{"compound": "monoclinic VFeP2S6", "space_group": "C2, monoclinic", "method": "LDA", "magnetic moment per atom [μ_B/atom]": 0.10}
{"compound": "tetragonal V2O5", "space_group": "I4/mmm, tetragonal", "system": "on the lattice of Ta2O5", "method": "revPBE", "magnetic moment per atom [μ_B/atom]": 0.00}
{"compound": "cubic SnSrFeBiO6", "space_group": "F-43m, cubic", "method": "PBEsol", "remark": "not the ground state", "magnetic moment per atom [μ_B/atom]": 0.29}
{"compound": "Sr2MgCr2O7", "space_group": "P-421m", "method": "r2SCAN", "magnetic moment per atom [μ_B/atom]": 0.33}
{"compound": "MnFe3", "space_group": "P4/mmm", "method": "PBE", "magnetic moment per atom [μ_B/atom]": 1.85}
{"compound": "orthorhombic RuFe5Pt2", "space_group": "Cmmm, orthorhombic", "method": "r2SCAN", "magnetic moment per atom [μ_B/atom]": 2.09}
{"compound": "monoclinic MnFeGa2F10", "space_group": "C2/m, monoclinic", "system": "+3% biaxial strain in the (001) plane", "method": "PBE", "magnetic moment per atom [μ_B/atom]": 0.64}
{"compound": "MnS2", "space_group": "Pnnm", "method": "PBEsol", "magnetic moment per atom [μ_B/atom]": 0.00}
{"compound": "orthorhombic TaW2ReSe8", "space_group": "Pmm2, orthorhombic", "method": "PBE", "magnetic moment per atom [μ_B/atom]": 0.00}
{"compound": "orthorhombic MgMnPtO4", "space_group": "Imma, orthorhombic", "method": "PBE+U", "magnetic moment per atom [μ_B/atom]": 0.00}
{"compound": "trigonal CoPt2Al", "space_group": "P3m1, trigonal", "system": "at 10 GPa", "method": "r2SCAN", "magnetic moment per atom [μ_B/atom]": 0.44}
{"compound": "rhombohedral TiAlO3", "space_group": "R3c, rhombohedral", "method": "LDA", "magnetic moment per atom [μ_B/atom]": 0.20}
{"compound": "hexagonal Mn6SnBi", "space_group": "P-6m2, hexagonal", "system": "-3% biaxial strain in the (11-20) plane, other dimensions held", "method": "PBE", "magnetic moment per atom [μ_B/atom]": 1.22}
{"compound": "tetragonal ordered Ba0.5Sr0.5RuO3", "space_group": "P4/mmm, tetragonal", "method": "PBEsol", "magnetic moment per atom [μ_B/atom]": 0.34}
{"compound": "antiperovskite Gd3AlC", "method": "r2SCAN", "magnetic moment per atom [μ_B/atom]": 4.25}
{"compound": "monoclinic HCrO2", "space_group": "Pm, monoclinic", "system": "+2.4% uniaxial strain along [001]", "method": "RPBE", "magnetic moment per atom [μ_B/atom]": 0.00}
{"compound": "monoclinic Ta3V4ReO20", "space_group": "Pm, monoclinic", "method": "r2SCAN", "magnetic moment per atom [μ_B/atom]": 0.07}
{"compound": "tetragonal VFe3N", "space_group": "P4/mmm, tetragonal", "system": "-0.5% biaxial strain in the (110) plane", "method": "r2SCAN", "remark": "doubtful", "magnetic moment per atom [μ_B/atom]": 1.17}
{"compound": "cubic perovskite BaRuO3", "space_group": "Pm-3m, cubic", "system": "at 2 GPa", "experiment": "BaRuO3 (3C cubic perovskite, Pm-3m) at ambient pressure: saturation moment per atom = 0.16 μB", "method": "optB86b-vdW", "remark": "doubtful", "magnetic moment per atom [μ_B/atom]": 0.24}
{"compound": "orthorhombic BaMnPbBi", "space_group": "Imm2, orthorhombic", "method": "PBEsol", "magnetic moment per atom [μ_B/atom]": 0.01}
{"compound": "hexagonal FeNiSn2", "space_group": "P6/mmm, hexagonal", "method": "r2SCAN", "magnetic moment per atom [μ_B/atom]": 0.61}
{"compound": "cubic ZnMn2Te4", "space_group": "Fd-3m, cubic", "method": "rev-vdW-DF2", "magnetic moment per atom [μ_B/atom]": 1.11}
{"compound": "NaCl-type ErAs", "method": "MS2", "magnetic moment per atom [μ_B/atom]": 1.45}
{"compound": "tetragonal Pb2FeNbO6", "space_group": "P4/mmm, tetragonal", "method": "WC", "magnetic moment per atom [μ_B/atom]": 0.39}
{"compound": "Cd2SnCuO4", "space_group": "Pmm2", "method": "PBEsol", "magnetic moment per atom [μ_B/atom]": 0.12}
{"compound": "tetragonal Fe2PtPd", "space_group": "I4/mmm, tetragonal", "method": "PBEsol", "magnetic moment per atom [μ_B/atom]": 1.62}
{"compound": "CrBr3", "system": "atomically thin sheet", "method": "optB86b-vdW", "magnetic moment per atom [μ_B/atom]": 0.75}
{"compound": "tetragonal MnFeNi2", "space_group": "I-4m2, tetragonal", "method": "RPBE", "magnetic moment per atom [μ_B/atom]": 1.85}
{"compound": "half-Heusler ErNiSb", "method": "HSE06", "magnetic moment per atom [μ_B/atom]": 1.00}
{"compound": "RuCoPtNi", "space_group": "Pmmm", "method": "revPBE", "magnetic moment per atom [μ_B/atom]": 0.70}
{"compound": "rhombohedral Ba2LaRuO6", "space_group": "R-3, rhombohedral", "system": "at 5 GPa", "method": "HSE06@PBE", "magnetic moment per atom [μ_B/atom]": 0.30}
{"compound": "orthorhombic MnSiN2", "space_group": "Pna2_1, orthorhombic", "system": "spins alternating (001) planes", "method": "r2SCAN", "magnetic moment per atom [μ_B/atom]": 0.00}